GGA-PBEsol gives IrB in Cmcm a ρ of 15.15 g/cm3, an energy above the convex hull of competing phases of 22 meV per atom and a N(EF) of 0.11 per eV per atom.

HSE predicts that ilmenite TiCdO3 in R-3 has a volume per atom of 11.8 Å³ per atom. Experimentally, it has a volume of 11.85 Å³/atom (diffraction).

r²SCAN gives the neutral Sn vacancy in ordered Sn0.25Ge0.5Si0.25 in Cmcm a vacancy-induced Δμ_tot of 0.00 μ_B.

r²SCAN predicts that CdTi2N in P63/mmc has a bulk modulus B of 142 GPa.

r2SCAN with independent particles and HSE06's gap, at 589 nm predicts that AlCuCa2O3S in P4/nmm (gap: HSE06, wavelength: 589, thickness: 500) has a refractive index at 589 nm (for photon energies below the direct gap) of 2.21 and a double refraction at 589 nm (if that is longer than the direct-gap wavelength) of 0.040.

r²SCAN gives the (111) surface of Pt2GaO6 in P42/mnm a surface energy per unit area of 1.81 J/m^2.

r²SCAN gives a dilute Cu solute in TaVC in P3m1 an E_sol(Cu) of 2.24 eV, a ΔH_sol(Cu) at saturation of 2.24 eV, a ΔV_rel(Cu) of -3.6 Å^3 and an enthalpy of solution at saturation relative to that from the pure element of 0.00 eV.

r²SCAN gives FeSc3C4 in Immm a bulk modulus B of 171 GPa.

r2SCAN+rVV10 gives NaCrP in P4/nmm a net spin moment of 0.00 Bohr magnetons per atom.

r²SCAN gives monoclinic La2SiO5 (remark: without LO-TO splitting) a highest phonon wavenumber at q = 0 (without LO–TO splitting) of 995 cm^-1.

r2SCAN+U+rVV10 predicts that Cs2Ni5Al2O14As2 in P-1 has a calculated min. direct gap of 2.50 eV.

r²SCAN gives Pd5LaSi in P4/mmm a shear modulus G of 46 GPa and a modulus of elasticity in tension of 125 GPa.

HSE predicts that Zn4Sb2Te3 in P-4m2 has a calculated bandgap energy of 1.52 eV.

r²SCAN predicts that WY3Tl3O12 in R3 has a ρ of 7.99 g/cm3, an energy above the convex hull of competing phases of 18 meV per atom and an atomisation energy per atom of 5.55 eV/atom.

derived from HSE06, and from the study of a defect (r2SCAN+rVV10, against HSE06's band edges) predicts that Li replacing Zn in ordered Cd0.2Zn0.8Te in P3m1 has a depth of the dopant acceptor level from the nearest band edge of 0.19 eV.

r²SCAN gives CsCdAs in P63/mmc an E_form of -0.53 eV/atom.

r²SCAN predicts that W4Ti3C7 in P63/mmc has a lowest intraband plasma frequency over all polarization directions of 0.35 eV, a max. eigenvalue of the ωp tensor of 2.56 eV, an a-axis plasma frequency of 2.56 eV, a b-axis plasma energy ħω_p of 2.56 eV, a plasma frequency ωp along c of 0.35 eV and an rms Fermi velocity of 5.48 10⁵ m/s.

r²SCAN gives Mo2CoAs3 in P21/m a ρ of 8.47 g/cm3, an energy above the convex hull of competing phases of 61 meV per atom, an atomisation energy per atom of 4.33 eV/atom and a N(EF) of 0.45 per eV per atom.

r²SCAN predicts that AgPtW in P2/m has a shear modulus G of 75 GPa and a modulus of elasticity in tension of 201 GPa.

r2SCAN+rVV10 predicts that Cs6RbSiAs7S15 in P1 has a volume per atom of 31.5 Å³ per atom.

r2SCAN+rVV10 gives the (001) Ga2InS3 surface in C2/c a surface energy per unit area of 0.13 J/m^2.

r²SCAN predicts that CuLi7F8 in Fm-3m has a bulk modulus B of 78 GPa.

r2SCAN+rVV10, with faces that a learned potential relaxed and DFT didn't predicts that MgSi8As10 in C2/m has a formation energy of a 5 nm nanoparticle from MLIP-relaxed slabs (no DFT relaxation) of 0.042 eV/atom.

an estimate of Ce³⁺'s light (PBEsol ΔSCF and a learned potential's force constants) predicts that calcio-olivine (Ca2SiO4) has an estimated Stokes shift of the Ce³⁺ emission of 0.37 eV and an estimated FWHM of each of the two Ce³⁺ emission bands at 300 K of 252 meV.

r2SCAN+U predicts that MoCo15Sr8O32 in Pm has a bulk modulus B of 87 GPa.

HSE gives TaLi3O4 in I-43m a calculated bandgap energy of 6.04 eV. When TaLi3O4 (alloy, Fm-3m) is measured, the band gap is 4.65 eV.

r²SCAN predicts that ferroelectric NbLiO3 in R3c has a net spin moment of 0.00 Bohr magnetons per atom.

GGA-PBEsol predicts that the (01-15) CuPt14Ge surface in R3m has a surface energy per unit area of 1.91 J/m^2.

r2SCAN+rVV10 gives WPb12NaS14 in R-3 an E_form of -0.65 eV/atom.

r2SCAN+rVV10 predicts that tetradymite-type Sb2Te2Se has a volume per atom of 31.2 Å³ per atom. In the lab, it shows a volume of 30.32 Å³/atom (302 K, diffraction).

r²SCAN gives ZnPd3 in Pm-3m a volume per atom of 14.5 Å³ per atom.

r²SCAN gives the (231) Pd4Mg surface in I4/m a surface energy per unit area of 1.60 J/m^2.